Simulation summary

compound & symmetry & system & theory & atomic volume [Å³/atom] & expt. \\
\hline
CuNa$_{2}$F$_{4}$ & P2$_{1}$/c & - & r2SCAN & 12 & volume 12.26 Å³/atom (diffraction) \\
AgK$_{2}$SbS$_{4}$ & I$\bar{4}$ & - & r2SCAN & 28 & AgK2SbS4 (Pnn2): volume 27.04 Å³/atom (diffraction) \\
In$_{3}$NaTe$_{4}$ & I422 & - & HSEsol & 31 & - \\
Pb$_{4}$MgRb$_{2}$ & Cmc2$_{1}$ & - & PBE & 44 & - \\
CuYSi & P6$_{3}$/mmc & - & r2SCAN & 19 & volume 18.49 Å³/atom (diffraction) \\
MgH$_{2}$P$_{2}$O$_{5}$ & I4$_{1}$ & - & PBE & 32 & - \\
As$_{3}$POS$_{5}$ & Cm & - & r2SCAN+D4 & 25 & - \\
In$_{2}$Mg$_{2}$Te$_{5}$ & P1 & - & PBE & 36 & - \\
FeMnKO$_{4}$ & Pc & - & r2SCAN+U & 14 & - \\
TiRu2Os3Al4 & P4/mmm & - & r2SCAN & 14 & - \\
Mo$_{6}$CaSe$_{2}$S$_{6}$ & R$\bar{3}$ & - & r2SCAN & 19 & - \\
BeSiN2 & Cm & - & HSE06 & 8 & BeSiN2 (Pna21): volume 8.36 Å³/atom (diffraction) \\
TiZnPb$_{2}$O$_{5}$ & I4mm & - & vdW-DF-cx & 15 & - \\
AlCdLaS$_{4}$ & I$\bar{4}$ & - & HSEsol & 22 & - \\
Cu$_{8}$K$_{2}$S$_{7}$ & I$\bar{4}$m2 & - & r2SCAN & 18 & - \\
ZrSrSiO$_{5}$ & C2/c & - & r2SCAN & 14 & - \\
Sn$_{2}$Sr$_{6}$NH & Fm$\bar{3}$m & - & PBE & 29 & - \\
AuCs$_{3}$Se$_{2}$ & R$\bar{3}$c & spin-unpolarized & PBE & 46 & - \\
CsRbO & Pnma & - & r2SCAN & 32 & - \\
FeTaP & Pnma & - & PBEsol & 12 & - \\
Ti$_{5}$Ca$_{2}$O$_{12}$ & P$\bar{1}$ & - & r2SCAN & 11 & - \\
CsN$_{3}$ & C2/m & - & r2SCAN+rVV10 & 20 & - \\
KLiS & P4/nmm & - & PBE & 22 & - \\
PdFeCl$_{6}$ & C2 & - & r2SCAN+U & 25 & - \\
GaPtSi & F$\bar{4}$3m & - & PBE & 17 & - \\
WSn$_{2}$MgO$_{6}$ & R3m & - & r2SCAN+rVV10 & 13 & - \\
NdRu3B2 & P6/mmm & - & r2SCAN & 13 & volume 13.32 Å³/atom (diffraction) \\
GeSiO$_{4}$ & I4$_{1}$md & - & r2SCAN & 9 & - \\
Ag$_{5}$YBa$_{2}$S$_{6}$ & C2/m & - & HSE06 & 23 & - \\
Na2GeVO5 & P4/nmm & - & HSE06 & 12 & - \\
alpha-SbO$_{2}$ & - & - & r2SCAN & 13 & volume 12.81 Å³/atom (diffraction) \\
Ga4SeS5 & P1 & - & r2SCAN+rVV10 & 22 & - \\